Q: What does HSEsol give for the Ce-Ru-Al compound Ce2Ru2Al in Cmce, no. 64?
A: The density of states N(E) averaged over approximately E_F ± 0.2 eV is 0.620 states/eV per atom.

Q: What does r2SCAN meta-GGA give for neutral Va_As (site 1 of 3) in Al6PAs3Sb2 in P3m1, no. 156 (48-atom simulation cell)?
A: The mean outward NN displacement Δr around the defect is -0.397 Å and the maximum displacement of a host atom from its unrelaxed position is 1.171 Å.

Q: What does HISS give for cobalt phosphoselenide (CoPSe) in P21/c, no. 14?
A: The computed band gap is 1.35 eV.

Q: What does HSE06 hybrid DFT give for the (001) face of Ag-In-Sn compound Ag3In2Sn2 in C2/m, no. 12 (9.6-Å-thick slab) (remark: doubtful: it includes the strain energy of another functional's geometry)?
A: The γ_surf is 0.42 J m-2.

Task: estimate the r2SCAN+D3(BJ)-ATM result for a neutral C interstitial in Ti6PtIn in Pm-3 (32-atom cell, from the pure elements) (remark: doubtful: it includes the strain energy of another functional's geometry).
Answer: formation energy E_f 0.53 eV

Task: estimate the MS-PBEl result for niobium palladium germanide (NbPdGe) in P-62m, no. 189 (remark: doubtful: the average over energy may be far from the value at the Fermi level itself, and can even change the other way).
Answer: density of states N(E) averaged over approximately E_F ± 0.4 eV 0.696 states/eV per atom

Task: estimate the HSE06 hybrid DFT result for the Fe-Ir compound Fe5Ir7 in Cmmm, no. 65 (remark: not the ground state).
Answer: magnetic moment per atom 1.63 Bohr magnetons per atom

Task: estimate the HSE06 hybrid DFT result for the (100) face of Nb-Ni compound Nb2Ni in I4/mcm, no. 140 (6.2-Å-thick slab).
Answer: density of states N(E) averaged over approximately E_F ± 0.2 eV 0.862 states/eV per atom

Task: estimate the PET-OMat-S (machine-learned potential) result for neutral Va_Mg (7-fold site) in Mg-Pd-Sn compound Mg8Pd2Sn3 in Cmmm, no. 65 (relative to the pure elements, supercell of 26 atoms).
Answer: formation energy E_f 1.09 eV

Task: estimate the SevenNet-0 (machine-learned potential) result for the (100) face of scandium iron carbide (ScFeC2) in P4/nmm, no. 129 (8.3-Å-thick slab).
Answer: γ_surf 1.77 J m-2

Q: What does rVV10 give for SnS2 in P42/nmc?
A: The computed band gap is 0.59 eV.
Measurements on SnS2 (P-3m1) find a band gap of 2.2 eV (298 K, direct).

Task: estimate the HSE06 hybrid DFT result for lead mercury telluride (Pb5HgTe6) in C2/m, no. 12.
Answer: computed occupied-unoccupied gap 0.000 eV

Q: What does r2SCAN meta-GGA give for a neutral Rb-on-K antisite in Rb2KAu3Bi2 in R-3m (32-atom cell)?
A: The computed widest band gap in the vicinity of the Fermi level is 1.203 eV and the computed occupied-unoccupied gap is 1.203 eV.

Task: estimate the DFT (PBEsol) result for the (101) face of calcium indium antimonide (Ca4InSb) in P4/mmm, no. 123 (12.9-Å-thick slab).
Answer: VBM depth below vacuum 1.46 eV

Task: estimate the optB88-vdW result for the (100) surface of TiCo5 in Cmmm (5.2 Å film) (remark: doubtful).
Answer: work function Φ 4.22 eV

Task: estimate the r2SCAN meta-GGA result for the (100) surface of Cs2AgAuCl2Br4 in I4/mmm (7.5 Å film).
Answer: γ_surf 0.16 J m-2

Q: What does r2SCAN+SOC give for the (110) face of Hf2Ti3CN4 in I4mm, no. 107 (6.5-Å-thick slab)?
A: The computed band gap is 0.00 eV.

Q: What does HSE06 hybrid DFT give for Ir_Cd in stannite-type Cu2CdSnTe4 (1-in-4 replacement) (remark: doubtful: it includes the strain energy of another functional's geometry)?
A: The energy of substitution is 2.58 eV.

Task: estimate the BEEF-vdW result for tungsten nickel silicide (WNiSi) in Pnma, no. 62.
Answer: density of states N(E) averaged over approximately E_F ± 0.4 eV 0.510 states/eV per atom

Q: What does rSCAN give for a neutral W vacancy in W3Mo3Al2 in R32 (32-atom cell)?
A: The density of states N(E) averaged over approximately E_F ± 0.4 eV is 0.498 states/eV per atom.

Task: estimate the rVV10 result for Sb substituting for Se in Hf2TaS4Se2 in P-1 (1 in 8) (remark: doubtful: the cell isn't fully relaxed).
Answer: density of states N(E) averaged over approximately E_F ± 0.4 eV 0.324 states/eV per atom

Q: What does LAK give for neutral Al_As in titanium aluminum arsenide (Ti6AlAs2) in P31m, no. 157 (27-atom simulation cell)?
A: The density of states N(E) averaged over approximately E_F ± 0.4 eV is 0.654 states/eV per atom.

Task: estimate the HISS+SOC result for the (11-20) face of potassium gold phosphide (K5AuP2) in R-3m, no. 166 (8.3-Å-thick slab).
Answer: electron affinity (EA) 2.23 eV

Q: What does HSE06 hybrid DFT give for the (001) surface of PbO in P212121 (13.0 Å film)?
A: The computed lowest direct band-gap energy E_dir is 2.776 eV.
Experimentally, bulk PbO (P4/nmm) has a smallest direct gap of 2.84 eV (300 K, optical absorption).